DFT results

AM05 gives Rh1 W1 in Pmma, no. 51 a volume per atom of 14 Å³/atom.
r2SCAN predicts that Ca2 Cd1 Se4 Zn1 in Pmm2, no. 25 has a volume per atom of 30 Å³/atom.
HSE06 predicts that MgZn3Hg2TeSSe4 in Cm (2 + 2 superlattice) has a volume per atom of 26 Å³/atom.
rev-vdW-DF2 predicts that Mn1 Ni1 Se2 in P4̄m2, no. 115 has a volume per atom of 18 Å³/atom.
PBEsol predicts that monoclinic wolframite ScNbO₄ has a volume per atom of 12 Å³/atom.
r2SCAN predicts that LuScSe2 in P-6m2 (2 + 2 superlattice) has a volume per atom of 21 Å³/atom.
r2SCAN+SOC gives Cu6 Li1 Pd1 in P4/nmm, no. 129 (2 + 2 superlattice) a volume per atom of 12 Å³/atom.
PET-OMAD-S (machine-learned potential) predicts that Hf2 Ru1 in P4/mmm, no. 123 has a volume per atom of 18 Å³/atom.
SevenNet-l3i5 (machine-learned potential) gives Cu1 Ni2 in P3̄m1, no. 164 a volume per atom of 11 Å³/atom.
Measurements on MgTiO3 (R-3) find a volume of 10.26 Å³/atom (diffraction). SevenNet-l3i5 (machine-learned potential) predicts that lithium niobate-type MgTiO₃ has a volume per atom of 11 Å³/atom.
PBEsol gives Ga1 Ir1 Si1 in P2/m, no. 10 (1 + 1 superlattice) a volume per atom of 15 Å³/atom.
SevenNet-0 (machine-learned potential) gives Ba1 Cu6 Si2 Sr1 in P4̄m2, no. 115 (1 + 1 superlattice) a volume per atom of 19 Å³/atom.
In experiments on TiSi2 (Fddd), the volume is 14.14 Å³/atom (diffraction). r2SCAN predicts that C49 TiSi₂ has a volume per atom of 14 Å³/atom.
HSE06+D3(BJ) gives Bi4 S1 Se1 Te1 in R3̄m, no. 166 (2 + 2 superlattice) a volume per atom of 29 Å³/atom.
HSE12+SOC predicts that Ag1 Ba2 Ir1 S4 in C2/m, no. 12 (1 + 1 superlattice) has a volume per atom of 27 Å³/atom.
HSE06 predicts that Ag2 Al1 Ga1 S4 in P3m1, no. 156 (3 + 3 superlattice) has a volume per atom of 19 Å³/atom.
PBEsol gives Ba1 H2 In2 Sn2 Sr1 in Pm, no. 6 (1 + 1 superlattice) a volume per atom of 25 Å³/atom.
r2SCAN gives Ag1 Au1 C4 Rb2 in P4̄m2, no. 115 (2 + 2 superlattice) a volume per atom of 27 Å³/atom.
PBEsol gives Sc3 Zr1 in P2₁/m, no. 11 a volume per atom of 23 Å³/atom.
PET-OMat-S (machine-learned potential) predicts that Ba2CPNI2 in Cm has a volume per atom of 35 Å³/atom.
PET-OMAD-S (machine-learned potential) predicts that Ca2 Cu1 Ge3 Zn4 in P4̄m2, no. 115 has a volume per atom of 18 Å³/atom.
PBEsol gives Cr2Ru5Rh5 in Pmma (2 + 2 superlattice) a volume per atom of 13 Å³/atom.
PET-OMat-S (machine-learned potential) predicts that Co1 Cu1 F4 in P4̄2₁m, no. 113 (2 + 2 superlattice) has a volume per atom of 12 Å³/atom.
SevenNet-0 (machine-learned potential) predicts that N1 Ti2 Zn1 in Cmcm, no. 63 has a volume per atom of 13 Å³/atom.
Experiment gives Fe3C (Pnma) a volume of 9.66 Å³/atom (20 K, diffraction). PBEsol gives epsilon-Fe₃C a volume per atom of 10 Å³/atom.
PET-OMat-S+D3(BJ) (machine-learned potential) gives Al1 As1 P1 Tl1 in Pmm2, no. 25 a volume per atom of 25 Å³/atom.
PBEsol predicts that Cu3Ag3Al2 in P21/m (2 + 2 superlattice) has a volume per atom of 14 Å³/atom.
PBEsol predicts that Ag2 Au2 Ge1 O4 Sn1 in C2, no. 5 (1 + 1 superlattice) has a volume per atom of 16 Å³/atom.
Experimentally, C2 Cu1 K1 (P42/mmc) has a volume of 22.92 Å³/atom (diffraction). PBEsol gives C2 Cu1 K1 in P4₂/mmc, no. 131 a volume per atom of 22 Å³/atom.
PET-OMat-S (machine-learned potential) gives Li3AgH4Se2S2 in P1 (1 + 1 superlattice) a volume per atom of 18 Å³/atom.
HSE06 gives Ba1 O1 Sr1 Te1 in P4/nmm, no. 129 (1 + 1 superlattice) a volume per atom of 30 Å³/atom.
BEEF-vdW gives Rb2SrCaP2 in P-4m2 a volume per atom of 36 Å³/atom.